Computed values

compound & symmetry & theory & volume [Å³/atom] & experiment \\
\hline
zinc-blende InSb & - & PET-OMat-S+D3(BJ) (machine-learned potential) & 35.2 & volume = 34.12 Å³/atom (diffraction) \\
HfMoN2 & P-6m2 & PET-OMat-S (machine-learned potential) & 10.9 & - \\
HfS2 & Pca21 & PET-OMat-S (machine-learned potential) & 19.9 & - \\
TaNbW2O8 & Cmm2 & PBEsol & 11.4 & - \\
AlIn3O6 & R3 & PBE & 12.0 & - \\
α-ZnP2 & - & PET-OMat-S (machine-learned potential) & 20.2 & volume = 19.99 Å³/atom (diffraction) \\
HfPtSi & Pnma & SevenNet-l3i5 (machine-learned potential) & 16.3 & volume = 15.91 Å³/atom (diffraction) \\
Cd8Se4TeS3 & R3m & Stillinger-Weber (force field) & 27.3 & - \\
PdPt3S4 & Fmmm & PBEsol & 18.3 & - \\
orthorhombic SnSe & Pnma & rev-vdW-DF2 & 27.4 & SnSe (Fm-3m): volume = 27.27 Å³/atom (diffraction) \\
TiNbAl6 & C2/m & PBE & 16.0 & - \\
α-quartz SiO2 & P3_221 & BKS (force field) & 12.7 & volume = 12.58 Å³/atom (298 K, diffraction) \\
γ-TaNO & - & PET-MAD-S 1.6+D3(BJ) (machine-learned potential) & 13.3 & volume = 13.51 Å³/atom (diffraction) \\
YTaO4 & I-4m2 & PBEsol & 14.5 & YTaO4 (P2/c): volume = 12.21 Å³/atom (diffraction) \\
Ba2TiRuO6 & P4/mmm & MACE-MPA-0 (machine-learned potential) & 13.3 & - \\
Sn2ZnO3 & C2/m & r2SCAN & 16.2 & - \\